Calculated properties

(0001) hexagonal Ba3RhC3N3 surface in P6_3/m, 11.5 Å film
functional: HISS
calculated smallest direct gap: 0.467 eV

(100) tetragonal YScInN3 surface in P4/nmm, 9.9 Å film
functional: HSE
calculated smallest direct gap: 1.342 eV

(100) orthorhombic CsO2Cl surface in Cmcm, 16.2 Å film
functional: PBEsol+D3
calculated smallest direct gap: 2.343 eV

tetragonal GaAs (gallium monoarsenide) in P4_2/mnm, (100) surface, 17.3 Å film
functional: r2SCAN+D3(BJ)
calculated smallest direct gap: 1.382 eV
measured: bulk GaAs (zincblende, F-43m): band gap = 1.43 eV

zinc-blende beryllium monoxide
functional: HISS
calculated smallest direct gap: 10.89 eV
measured: BeO (P63mc): band gap = 10.5 eV (300 K, average over anisotropy)

monoclinic BiSb3Se4Te2 in Cm, 2D slab, 2 layers
functional: r2SCAN+rVV10
calculated smallest direct gap: 0.853 eV

(10-10) rhombohedral Rb2CdSnCl6 surface in R-3, 6.6 Å film
functional: r2SCAN+rVV10
calculated smallest direct gap: 2.981 eV

orthorhombic ordered In0.4Ga0.6As0.2Sb0.8 in Imm2
functional: HSE
calculated smallest direct gap: 0.342 eV

HgZn2S2Se in R3m, (11-20) surface, 3.9 Å film
functional: GGA-PBEsol
calculated smallest direct gap: 2.297 eV

(110) tetragonal Mg5ZnO6 surface in P-4m2, 7.9 Å film
functional: HSE
calculated smallest direct gap: 3.591 eV

Cu2SiSeTe2 in Cmc21
functional: GGA-PBEsol
calculated smallest direct gap: 0.461 eV

monoclinic SiSTe in P2_1/c, 2D slab, 2 layers
functional: DFT-LDA
calculated smallest direct gap: 2.008 eV

hexagonal AsSeCl in P6_3mc
functional: HSE06+D3(BJ)
calculated smallest direct gap: 1.758 eV
hole mass (harmonic mean over directions): 0.803 m_e

(100) monoclinic ordered Ge0.8Si0.2 surface in C2/m, 5.7 Å film, hydrogen-capped
functional: GGA-PBEsol
calculated smallest direct gap: 1.710 eV
measured: Ge0.8Si0.2 (hexagonal (lonsdaleite, 2H) random alloy, P63/mmc): band gap = 0.57 eV (nanostructure, 4 K, photoluminescence)

monoclinic NaAsS2 in C2/c
functional: HSE12
calculated smallest direct gap: 2.507 eV
measured: NaAsS2 (P21/c): band gap = 2.23 eV

rhombohedral Bi2Te3 in R-3m, sheet, 3 layers
functional: r2SCAN+D3(BJ)
calculated smallest direct gap: 0.813 eV
measured: bulk Bi2Te3 (R-3m): smallest direct gap = 0.18 eV

trigonal SnZnSSe in P3m1, 2D slab, 3 layers
functional: HSE
calculated smallest direct gap: 1.727 eV
hole mass (harmonic mean over directions): 2.223 m_e

(11-20) trigonal HfZr2S6 surface in P-3m1, 7.0 Å film
functional: r²SCAN
calculated smallest direct gap: 1.439 eV

(010) orthorhombic AuSnInSe3 surface in Cmcm, 13.9 Å film
functional: GW (G₀W₀@PBE)
calculated smallest direct gap: 1.626 eV

(010) orthorhombic PtGeTe surface in Pca2_1, 12.6 Å film
functional: r²SCAN
remark: doubtful: the gap is so narrow that the bands may be crossed or inverted
calculated smallest direct gap: 0.535 eV

monoclinic PbSnO3 (lead metastannate) in C2/m, (100) surface, 6.3 Å film
functional: HSE
calculated smallest direct gap: 4.090 eV
measured: bulk PbSnO3 (Fd-3m): band gap = 2.8 eV (powder, UV-vis diffuse reflectance)

AgZnVO4 in I-4, (100) surface, 12.6 Å film
functional: PBEsol+U
calculated smallest direct gap: 2.397 eV

(010) orthorhombic Sr2ZrO4 surface in Pbam, 5.1 Å film
functional: HSE
calculated smallest direct gap: 4.111 eV

(100) tetragonal K2NaNbO4 surface in I-4, 5.7 Å film
functional: HSE12s
calculated smallest direct gap: 5.210 eV

monoclinic InBiS in C2/m, 2D slab, 3 layers
functional: rVV10
calculated smallest direct gap: 0.445 eV

(10-11) trigonal Hf2CN4 surface in P-3m1, 14.2 Å film
functional: HSE
calculated smallest direct gap: 3.883 eV

(11-20) rhombohedral Na4AgI5 surface in R-3m, 4.5 Å film
functional: HSE
calculated smallest direct gap: 3.882 eV

In2TeMoO8 in Cmmm, (010) surface, 6.9 Å film
functional: HSE
calculated smallest direct gap: 1.834 eV

(010) orthorhombic Mg2HgS3 surface in Fdd2, 6.1 Å film
functional: HSE
calculated smallest direct gap: 3.375 eV

Al5NAs4 in Cm, (010) surface, 7.7 Å film
functional: HISS
calculated smallest direct gap: 2.281 eV

CsHSe, (100) film, about 10 Å thick (on the ordered crystal's own axes), with Tl for the outermost Cs
functional: TASK
calculated smallest direct gap: 3.512 eV

monoclinic SnCl2 (tin dichloride) in C2/m, 2D slab, 1 layer
functional: HSE
calculated smallest direct gap: 3.456 eV
hole mass (harmonic mean over directions): 2.032 m_e
measured: bulk SnCl2 (Pnma): band gap = 3.9 eV (300 K, diffuse reflectance)